{"compound": "LiGaVO4", "space_group": "Imma", "method": "DFT-r2SCAN", "cell volume per atom [A^3/atom]": 10.1}
{"compound": "Ti7O3 (titanium oxide)", "space_group": "P6_3, no. 173", "method": "DFT-PBEsol", "cell volume per atom [A^3/atom]": 12.4}
{"compound": "Co2Al3", "space_group": "P-3m1", "method": "DFT-r2SCAN", "cell volume per atom [A^3/atom]": 13.4}
{"compound": "Ni(NO3)2", "space_group": "P2_1/c, no. 14", "method": "r2SCAN+U+rVV10", "cell volume per atom [A^3/atom]": 10.2, "experimental value": "Ni(NO3)2 (Pa-3): volume = 10.85 Å³/atom (diffraction)"}
{"compound": "Ba2CaGa2N4", "space_group": "Pnna", "method": "r2SCAN+rVV10", "cell volume per atom [A^3/atom]": 16.7}
{"compound": "FeTaO4", "space_group": "Pmma", "method": "r2SCAN+U", "cell volume per atom [A^3/atom]": 12.5}
{"compound": "Mn2CoSi (manganese cobalt silicide)", "space_group": "P4/nmm, no. 129", "method": "DFT-r2SCAN", "cell volume per atom [A^3/atom]": 11.2}
{"compound": "Sc6Ta3C6S2Cl", "space_group": "P-3m1, no. 164", "method": "DFT-r2SCAN", "cell volume per atom [A^3/atom]": 13.6}